Within Stillinger-Weber (force field), ordered HgS0.5Se0.5 (#156) (+2.4% biaxial strain parallel to (0001)) is found to have a strain energy per atom of 9.285 meV/atom and a mean in-plane normal stress in the tension-positive convention of 2.273 GPa.
SbAsP2 (#1) (sheared by +4.5% between the [010] and [100] axes) was studied in LDA, where its calculated E_g equals 0.00 eV.
Within optB88-vdW, cubic CaTiO3 (#221) is found to have a VRH Poisson's ratio of 0.255, a polycrystalline longitudinal sound velocity of 9.162 km s⁻¹, an isotropic aggregate V_S of 5.254 km s⁻¹ and an elastic Debye temperature θ_D of 767.1 K. Experimentally, CaTiO3 (Pnma) has a Debye temperature of 750 K (calorimetric, from low-temperature heat capacity). Experimentally, CaTiO3 (orthorhombic, Pnma) has a transverse speed of sound of 5.07 km/s (polycrystal). Experimentally, CaTiO3 (perovskite, Pnma) has a Poisson's ratio of 0.25 and a longitudinal speed of sound of 8.84 km/s (isotropic aggregate value).
Within PBEsol, GaAl2P3 (#119) is found to have a lowest zone-centre optic mode frequency (negative when imaginary) of 106.8 cm-1, a mean high-frequency relative permittivity of 9.046 and a long-wavelength refractive index n_∞ averaged over polarisation directions of 3.008.
Within CHGNet 0.3.0 (machine-learned potential), AgCrSe2 (#160) (-0.5% biaxial strain parallel to (0001)) is found to have a volume per atom of 21.3 A^3/atom. When unstrained AgCrSe2 (R3m) is measured, the volume is 20.74 Å³/atom (300 K, diffraction).
Within GW (G0W0@PBE), wurtzite AlN (-1% biaxial strain parallel to (0001)) is found to have a calculated E_g of 5.73 eV. Measurements on unstrained AlN (adamantine, P63mc) find a band gap of 6.2 eV (300 K).
TaNb2C3 (#187) was studied in PBE, where its volume per atom equals 11.7 A^3/atom.
Within LDA, Ni6MoSi6 (P6/mmm) (+2.4% biaxial strain in the (0001) plane, other dimensions held) (remark: doubtful) is found to have a density of electronic states g(E) within roughly 0.4 eV on either side of the Fermi level of 0.441 states/eV per atom.
CrGe2S3 (Immm) was studied in SevenNet-l3i5 (machine-learned potential) (remark: doubtful: it relaxed to a cell whose proportions differ from the given one's by over 8%), where its volume per atom equals 18.5 A^3/atom.
Within MACE-MPA-0 (machine-learned potential), MgGeN2 (#156) is found to have a formation energy of -0.45 eV atom⁻¹.
Within PBE, Ni2Ge (#62) is found to have a volume per atom of 12.0 A^3/atom.
Cd4SSeTe2 (#156) was studied in PET-OMat-S (machine-learned potential), where its volume per atom equals 32.0 A^3/atom.
FePb2TaO6 (#12) was studied in r2SCAN, where its mass per unit volume equals 9.702 g cm⁻³, its ⟨d_NN⟩ equals 2.119 angstrom, its a-axis length equals 9.778 angstrom, its b-axis lattice constant equals 5.655 angstrom, its lattice constant c equals 5.684 angstrom and its interaxial angle β in the conventional cell equals 125.5 deg.
Within SevenNet-l3i5 (machine-learned potential), Ti2MnIr (#123) is found to have a lowest zone-centre optic mode frequency (negative when imaginary) of 113.8 cm-1.
InAlO3 (R32) was studied in SevenNet-l3i5+D3(BJ) (machine-learned potential), where its volume per atom equals 10.7 A^3/atom.
Fe3Co2 (#139) was studied in PBE, where its net magnetic moment μ equals 2.29 μB/atom.
Within rSCAN, a 2D slab of SnCdS2 (lattice parameters set to SnCdSe2 values) (remark: doubtful) is found to have an E_vac − E_VBM of 6.06 eV.
Within PBEsol, a sheet of InTe (+1% biaxial strain in its plane) is found to have a calculated minimum direct energy gap of 1.535 eV.
YSc2N3 (#164) (-1% uniaxial deformation along [0001]) was studied in PET-OMat-S+D3(BJ) (machine-learned potential), where its strain energy per atom equals 1.398 meV/atom and its uniaxial normal stress (compression negative) equals -3.579 GPa.
Within PET-OMAD-S (machine-learned potential), wurtzite HgTe is found to have a bulk elastic modulus of 38 GPa. When HgTe (F-43m) is measured, the bulk modulus is 45.5 GPa.
TiTa2Al9 (#69) (+1.5% biaxial strain parallel to (001)) was studied in r2SCAN, where its density of electronic states g(E) within roughly 0.4 eV on either side of the Fermi level equals 0.251 states/eV per atom, its strain energy per atom equals 7.316 meV/atom and its mean in-plane normal stress in the tension-positive convention equals 4.851 GPa.
Within MACE-MPA-0 (machine-learned potential), RbMgBO3 (P63/mmc) is found to have a volume per atom of 12.0 A^3/atom.
Within rVV10, AlB2N3 (R32) is found to have a calculated E_g of 2.18 eV.
Within PBEsol, KLaHfTiO6 (F-43m) (at 4 GPa) is found to have a volume per atom of 12.4 A^3/atom.
K2Na3Ag3Se4 (#8) was studied in HSE06@PBE, where its calculated minimum direct energy gap equals 1.793 eV.
CrTi3ZrN5 (#107) ((001) biaxial strain, ε_∥ = -2.4%, ε_⊥ = 0) was studied in HSE06, where its calculated E_g equals 0.00 eV.
Within LDA, Al2TeSe (R3m) is found to have an orientationally averaged effective hole mass (harmonic average) of 0.305 m₀, a modulus of rigidity (Hill average) of 16.80 GPa, a Young's modulus (Voigt–Reuss–Hill average) of 42.22 GPa, a c11 of 86.97 GPa and a c12 of 22.51 GPa.
BaFe2HfO6 (#123) was studied in HSE06, where its net magnetic moment μ equals 1.00 μB/atom.
ordered Ge0.75Sn0.25 (#115) (-1% biaxial strain parallel to (100)) was studied in WC, where its calculated E_g equals 0.00 eV.
α-CsSnI3 (+1.6% strain along [001], no Poisson relaxation) was studied in PET-OMAD-S (machine-learned potential), where its strain energy per atom equals 1.369 meV/atom and its uniaxial normal stress (compression negative) equals 0.565 GPa.
MoSi2-type Zr2Pd was studied in PBEsol, where its volume per atom equals 19.4 A^3/atom. In experiments on it, the volume is 19.87 Å³/atom (diffraction).
HfTi2V2N5 (R-3m) (-1.6% uniaxial strain along [0001]) was studied in LDA, where its density of electronic states g(E) within roughly 0.2 eV on either side of the Fermi level equals 0.504 states/eV per atom.